Calculated properties

lanthanum lutetium oxide (space group P3m1), (0001)-plane biaxial strain: -2.4%
functional: SCAN
calculated band gap: 4.63 eV
expt.: LaLuO3 (Pnma): optical gap 5.6 eV (at an unstated temperature, on a single crystal)

ZrTi6N7 (space group C2/m)
functional: SCAN
calculated band gap: 0.00 eV

MoAl2 (space group P4/mmm)
functional: LDA
calculated band gap: 0.00 eV
expt.: MoAl2 (phase not stated): band gap 0 eV (metallic, no gap)

lead zirconium oxide (space group Amm2), (001)-plane biaxial strain: +1%
functional: HSE06@PBE
calculated band gap: 3.68 eV

Mg3ZnO4 (space group C2/m)
functional: WC
calculated band gap: 3.22 eV

YScInN3 (space group P-3m1), P-3m1-type order, 0% pairs of dissimilar atoms
functional: PBEsol
calculated band gap: 1.00 eV

MoCoCdAl9 (space group P-6m2)
functional: PBE+rVV10L
remark: doubtful
calculated band gap: 0.00 eV

AlInO3 (space group R3c)
functional: HSE06@PBE
calculated band gap: 3.80 eV

K2Al2SSe3 (space group P3m1), on the lattice of Tl2Al2SSe3
functional: PBE+D3(BJ)
calculated band gap: 0.00 eV

NiAs-type PtSn (space group P63/mmc), -1% [0001] uniaxial strain
functional: LAK
calculated band gap: 0.00 eV
expt.: unstrained PtSn (B8_1, P63/mmc): band gap 0 eV (a metal, no gap)

HfZrI4Cl4 (space group P2)
functional: PBE0
calculated band gap: 3.56 eV

BaSrSb4O12 (space group P2/m), +0.75% [100] uniaxial strain
functional: HSE06@PBE
calculated band gap: 4.61 eV

molybdenum ditelluride, ultrathin sheet, both in-plane lattice constants changed by +3%
functional: GLLB-SC
calculated band gap: 1.22 eV

Ge2SiC (space group P-4m2), (001)-plane biaxial strain: +1%
functional: revPBE+D3(BJ)
calculated band gap: 0.00 eV

CdZnCl4 (space group C2/m), (100)-plane biaxial strain: +2.4%
functional: HSE06@PBE
calculated band gap: 4.74 eV

Sn2Si3Ge5 (space group I-4m2), -0.8% [110] uniaxial strain
functional: B3LYP
calculated band gap: 1.11 eV